DFT results

SiO₂ (Ama2, #40) by LDA => average volume per atom 13 A^3/atom; vs expt.: SiO2 (P3221): volume = 12.56 Å³/atom (diffraction)
BiNbO4 (C2/c) by r²SCAN => lowest zone-centre optic mode frequency (negative when imaginary) 68.50 cm-1
Ru₄PtNi (Cmmm, #65), at the lattice parameters of Fe₄PtNi by GGA-PBEsol => theoretical Eg 0.0 eV
InSe (Pnnm, #58), at the lattice parameters of InS by r²SCAN => average nearest-neighbor distance ⟨dNN⟩ 2.599 angstrom, average of the 3 shortest interatomic distances from the Se site 2.639 angstrom
Fe₂NiPd (C2/m, #12) by EAM (force field) => average volume per atom 13 A^3/atom
Rb₃Ag₂AuCl₆ (C2/m, #12) by HSE06 => enthalpy of formation -1.3 eV/atom
HfTaAl (Ima2, #46), at the lattice parameters of HfTaGa by HSE06 => DOS within ~0.2 eV of EF 0.319 states/eV per atom
Hf3S3SeTe2 (P31m) by HSE06+D3(BJ) => average volume per atom 24 A^3/atom